Simulation summary

At the r2SCAN level, a 2D form of Ta3Se4S2 shows an electronic DOS in a window of about ±0.2 eV centered on the Fermi energy of 0.472 states/eV per atom.
At the rev-vdW-DF2 level, TiMoSe4 in P-6m2, hexagonal (remark: doubtful) shows a c-axis lattice parameter of 12.80 Å.
At the PBE level, A15 Mo3Ir ((001) plane strained biaxially by +2.4%) shows a theoretical electronic band gap of 0.0 eV. In experiments on unstrained Mo3Ir (Pm-3n), the band gap is 0 eV (a metal, no gap).
At the MACE-MPA-0 (machine-learned potential) level, W2ReO9 in P-3m1, trigonal shows a G_VRH of 111.0 GPa, an E_Hill of 282.0 GPa, an elastic constant C11 of 345.5 GPa, an elastic constant C12 of 103.1 GPa, an elastic constant C13 of 163.7 GPa and an elastic constant C33 of 287.4 GPa.
According to r2SCAN+rVV10, WTi2Se6 in C2/m, monoclinic has a mass density of 6.515 g/cm^3, a mean nearest-neighbor separation of 2.535 Å, a cell length a of 17.99 Å, a lattice constant b of 3.456 Å, a c-axis lattice parameter of 6.179 Å and a lattice angle β of the conventional cell of 90.08 °.
At the PBE level, Li3Ga2 in R-3m shows a V/N of 15 A^3/atom. As measured, it has a volume of 15.30 Å³/atom (diffraction).
According to revTPSS, β-CoAl has a V/N of 11 A^3/atom.
At the rVV10 level, a 2D form of AgF2 shows a theoretical electronic band gap of 0.0 eV.
At the PBE level, Sc2TiSiO7 in Cm, monoclinic ((001) plane strained biaxially by -1.2%) shows a theoretical lowest direct band-gap energy E_dir of 4.066 eV.
According to MACE-MPA-0 (machine-learned potential), In2SeS in Pmn21 (+0.8% biaxial strain in the (001) plane) has a V/N of 27 A^3/atom.
According to PET-OMAD-S (machine-learned potential), a sheet of TiSnSSe3 (+2% uniaxial strain along a shortest lattice vector) has an elastic strain energy of 2.557 meV per atom and a σ_2D (uniaxial, tensile positive) of 1.049 N/m.
According to PBEsol, NbW2MoSi8 in Cmmm (+3% biaxial strain in the (100) plane, other dimensions held) (remark: doubtful: the average over energy may be far from the value at the Fermi level itself, and can even change the other way) has an electronic DOS in a window of about ±0.4 eV centered on the Fermi energy of 0.254 states/eV per atom.
According to WC, B2 PdIn ((001) plane strained biaxially by +3%) has a frequency of the lowest Γ-point optical mode (negative values denote imaginary frequencies) of 130.4 cm⁻¹.
According to WC, a 2D form of HfTaSe2Te2 has an electronic DOS in a window of about ±0.2 eV centered on the Fermi energy of 0.463 states/eV per atom.
According to SevenNet-0 (machine-learned potential), GaBP2 in P3m1, trigonal has an elastic constant C44 of 38.94 GPa.
At the PBE level, TiSiO4 in F-43m, cubic ((001) plane strained biaxially by -0.75%) shows an elastic strain energy of 0.697 meV per atom and a mean biaxial stress (tension positive) of -0.636 GPa.
At the PET-OMat-S (machine-learned potential) level, InBP2 in R3m, rhombohedral shows a V/N of 18 A^3/atom.
According to PET-OMAD-S (machine-learned potential), Ga5AlAs6 in P3m1 (+1.6% uniaxial strain along [1-100]) has a V/N of 23 A^3/atom.
According to PET-OMAD-S (machine-learned potential), InAl4P5 in R3m, rhombohedral has a bulk elastic modulus of 78 GPa.
At the PBE level, AgTaP2 in R-3m, rhombohedral (pressurized to 10 GPa) shows a ⟨v_F⟩ of 4.114 10⁵ m/s.
According to AM05, CoCu in P4/nmm, tetragonal has a magnetic moment of 0.8 μ_B/atom.
According to PET-OMAD-S (machine-learned potential), PbSiGe2 in P-4m2, tetragonal has a V/N of 26 A^3/atom.
At the vdW-DF2 level, Li4SiGeO6 in Cm, monoclinic shows a theoretical lowest direct band-gap energy E_dir of 3.929 eV.
According to PBE+U, CsRb2V3O6 in P1, triclinic has a cell length a of 6.717 Å, a lattice constant b of 8.320 Å and a c-axis lattice parameter of 8.841 Å.